## YSc5N6 (C2/m)
r²SCAN results
theoretical smallest direct gap: 0.678 eV

## cubic PbZrO3 (Pm-3m), started as Pm-3m
r²SCAN results
remark: doubtful: it includes the strain energy of another functional's geometry
energy of formation: -2.72 eV/atom

## ZrHfCN (P2/m), ε_[001] = -0.5%, uniaxial
PBEsol results
volume: 12.0 Å³/atom

## xanthoconite silver thioarsenite, ε_[001] = -3%, uniaxial
LDA results
volume: 19.6 Å³/atom
experimental value: unstrained Ag3AsS3 (C2/c): volume = 21.53 Å³/atom (diffraction)

## PbSi3C2Ge2 (P3m1), 2 GPa
LDA results
volume: 15.4 Å³/atom

## SnCdS2 (I4/mcm)
PBEsol results
remark: doubtful
lattice constant a: 8.307 Å

## Al8Co2TaTi (Imm2), +3% biaxial strain parallel to (001)
PBEsol results
net moment: 0.03 μB/atom

## ordered Mg0.5Zn0.5F2 (Cmmm), ε_[010] = +1.6%, uniaxial
LDA results
lattice constant a: 6.477 Å
lattice constant b: 6.610 Å
lattice constant c: 3.028 Å
density: 4.245 g/cm³
mean distance to the nearest neighbour: 1.975 Å
shortest distance from Mg to its first shell of neighbours: 1.969 Å

## Al2PAs (R3m), +1.5% biaxial strain in the (0001) plane
PBEsol results
remark: without LO-TO splitting
top optical phonon: 412 cm-1

## ordered W0.5Mo0.5N (P3m1), applied [11-20]–[1-100] shear of +3.6%
rev-vdW-DF2 results
density of states within about 0.2 eV of the Fermi level: 0.357 states/eV per atom

## indium antimonide (Immm)
HSE06 results
theoretical band gap: 0.00 eV
experimental value: InSb (sphalerite, F-43m): band gap = 0.18 eV (at Γ)

## In8TeSSe6 (Cm), -0.8% biaxial strain in the (100) plane
r2SCAN+D3(BJ) results
lattice constant a: 34.89 Å
lattice constant b: 4.009 Å
lattice constant c: 6.932 Å
density: 5.423 g/cm³
mean distance to the nearest neighbour: 2.628 Å
shortest distance from In to its first shell of neighbours: 2.543 Å

## InRh3Fe2 (P-3m1), +1% biaxial strain in (11-20), no Poisson relaxation
PBEsol results
remark: doubtful
energy relative to the unstrained cell: 3.605 meV/atom

## cadmium fluoride (P3121)
r2SCAN0 results
theoretical smallest direct gap: 5.631 eV
experimental value: CdF2 (Fm-3m): smallest direct gap = 8.7 eV

## CsMnI3 (P63/mmc), +1% biaxial strain in the (0001) plane
LDA results
largest spin moment on one atom: 4.697 μB
experimental value: unstrained CsMnI3 (P63/mmc): ordered moment = 3.7 μB (powder, for Mn, neutron diffraction)

## ZnHg2Te3 (C2), +2% biaxial strain parallel to (100)
PET-OMat-S (machine-learned potential) results
lowest optical phonon at the zone centre (negative if imaginary): 19.58 cm⁻¹

## ordered TiGe0.5Si0.5 (P4/mmm), 8 GPa
PET-OMat-S (machine-learned potential) results
volume: 14.3 Å³/atom

## MoNbCN (P3m1), -1.2% biaxial strain parallel to (0001)
AM05 results
volume: 10.3 Å³/atom

## Ce3ZrO8 (C2/m), +0.75% biaxial strain in the (100) plane
PBEsol results
longest distance from O to its first shell of neighbours: 2.754 Å
strain normal to the (100) plane: -0.843 %

## ordered Hf0.5Zr0.5N (P-3m1), P-3m1 atomic arrangement with 25% mixed pairs
revPBE results
theoretical band gap: 0.00 eV

## Ag2CuAl (P4/mmm), at 16 GPa
PBEsol results
lattice constant a: 3.869 Å
lattice constant c: 3.599 Å
density: 9.443 g/cm³
mean distance to the nearest neighbour: 2.642 Å

## ordered InGa0.5Al0.5S3 (P-6m2), 1 GPa
PBE0@PBE results
theoretical smallest direct gap: 2.102 eV

## Al2Ti5C3 (R-3m), -1% biaxial strain parallel to (0001)
PBE results
strain normal to the (0001) plane: 0.457 %

## MnCo2 (P-3m1)
LDA results
remark: without LO-TO splitting
top optical phonon: 324 cm-1